Formula & Symmetry & System & Method & Remark & Maximum zone-center phonon frequency (no LO-TO splitting) [cm^-1] & experiment \\
\hline
FrAgF$_{5}$ & C2/m & under biaxial strain of -1% in the (010) plane & PET-MAD-S 1.6 (machine-learned potential) & without LO-TO splitting & 616 & - \\
Co$_{3}$Ni & Pm$\bar{3}$m & external pressure of 1.5 GPa & PET-OMat-S (machine-learned potential) & without LO-TO splitting & 257 & - \\
AlB2-type zirconium diboride & P6/mmm & uniaxial [1$\bar{1}$00] strain of -1.6% & DFT (PBEsol) & without LO-TO splitting & 832 & - \\
Hf$_{2}$Mo & Cmcm & same cell size and shape as Ta$_{2}$Mo & DFT (PBEsol) & without LO-TO splitting & 192 & - \\
Y$_{2}$Co$_{3}$Al & R$\bar{3}$m & - & DFT (PBEsol) & without LO-TO splitting & 373 & - \\
YZrPb & P4/nmm & - & r2SCAN meta-GGA & without LO-TO splitting & 210 & - \\
ilmenite-type zinc metasilicate & R$\bar{3}$ & uniaxial [1$\bar{1}$00] strain of -0.75% & DFT (PBEsol) & without LO-TO splitting & 773 & - \\
ordered MgSe$_{0.4}$Te$_{0.6}$ & I$\bar{4}$m2 & uniaxial [001] strain of -0.8% & DFT (PBEsol) & without LO-TO splitting & 295 & - \\
V$_{6}$RhSi & Pm$\bar{3}$ & - & DFT (PBEsol) & without LO-TO splitting & 339 & - \\
Au$_{2}$CdSnSe$_{4}$ & I$\bar{4}$2m & - & DFT (PBEsol) & without LO-TO splitting & 206 & - \\
CaRhCoP2 & I-4m2 & +1.5% shear strain between [110] and [001] & MACE-MPA-0 (machine-learned potential) & without LO-TO splitting & 339 & - \\
Zr$_{4}$PdPt$_{3}$Ge$_{4}$ & P$\bar{4}$3m & - & PET-MAD-S 1.6 (machine-learned potential) & without LO-TO splitting & 227 & - \\
VZn$_{3}$Ga$_{3}$ & R$\bar{3}$m & - & DFT (PBEsol) & without LO-TO splitting & 291 & - \\
wurtzite BeTe & P63mc & at 1 GPa & DFT (PBEsol) & without LO-TO splitting & 520 & BeTe (F-43m): highest zone-centre phonon 461 cm⁻¹ (film, Raman scattering) \\
K$_{3}$NaMoWO$_{8}$ & P3m1 & +1% axial strain along [11$\bar{2}$0] at fixed cross-section & HSE06 hybrid DFT & doubtful: the cells may differ in a second way, such as a distortion that only some of them made, so their differences needn't come from the stated change; without LO-TO splitting & 976 & - \\
In$_{4}$As$_{3}$Bi & Amm2 & - & DFT (PBEsol) & without LO-TO splitting & 208 & - \\
BaAgSn & P6$_{3}$/mmc & - & r²SCAN+SOC & without LO-TO splitting & 153 & - \\
Mg$_{2}$AuGaSe$_{4}$ & I$\bar{4}$2m & external pressure of 8 GPa & r2SCAN meta-GGA & without LO-TO splitting & 348 & - \\
Hg2ZnSe3 & P3m1 & at 8 GPa & Stillinger-Weber (force field) & without LO-TO splitting & 349 & - \\
ordered Hg$_{0.5}$Zn$_{0.5}$Se & P6$_{3}$mc & - & DFT (PBEsol) & without LO-TO splitting & 224 & - \\
Nb$_{5}$Sn & Cmmm & - & r2SCAN meta-GGA & without LO-TO splitting & 248 & - \\
WTi$_{3}$N$_{4}$ & P3m1 & - & PET-OMat-S (machine-learned potential) & without LO-TO splitting & 666 & - \\
Ag2PbBr4 & C2/m & +1.5% biaxial strain in the (010) plane & HSE06 hybrid DFT & without LO-TO splitting & 151 & - \\
VTaO5 & C2/c & - & HISS & without LO-TO splitting & 1078 & - \\
ScRh$_{2}$PtB & P4/mmm & - & PET-OMat-S (machine-learned potential) & without LO-TO splitting & 610 & - \\
ordered Ba$_{0.5}$Sr$_{0.5}$Mg$_{2}$ & F$\bar{4}$3m & - & DFT (PBEsol) & without LO-TO splitting & 232 & - \\
alpha-titanium & - & under biaxial strain of -1.2% in the (10$\bar{1}$0) plane & PET-MAD-S 1.6 (machine-learned potential) & without LO-TO splitting & 201 & - \\
Ba2ZrSnO6 & P4/mmm & - & rigid-ion Morse (force field) & without LO-TO splitting & 846 & - \\
NbNi$_{4}$Ga & C2/m & under biaxial strain of -2% in the (010) plane & r2SCAN meta-GGA & without LO-TO splitting & 322 & - \\
HgZn$_{2}$SeTe$_{2}$ & Imm2 & uniaxial [010] strain of +0.5% & DFT (PBEsol) & without LO-TO splitting & 193 & - \\
Li$_{2}$GeSe$_{3}$ & Imm2 & under biaxial strain of -1% in the (001) plane & PET-MAD-S 1.6+D3(BJ) (machine-learned potential) & without LO-TO splitting & 391 & - \\
SnZnSe$_{2}$ & R3m & external pressure of 4 GPa & rVV10 & without LO-TO splitting & 239 & - \\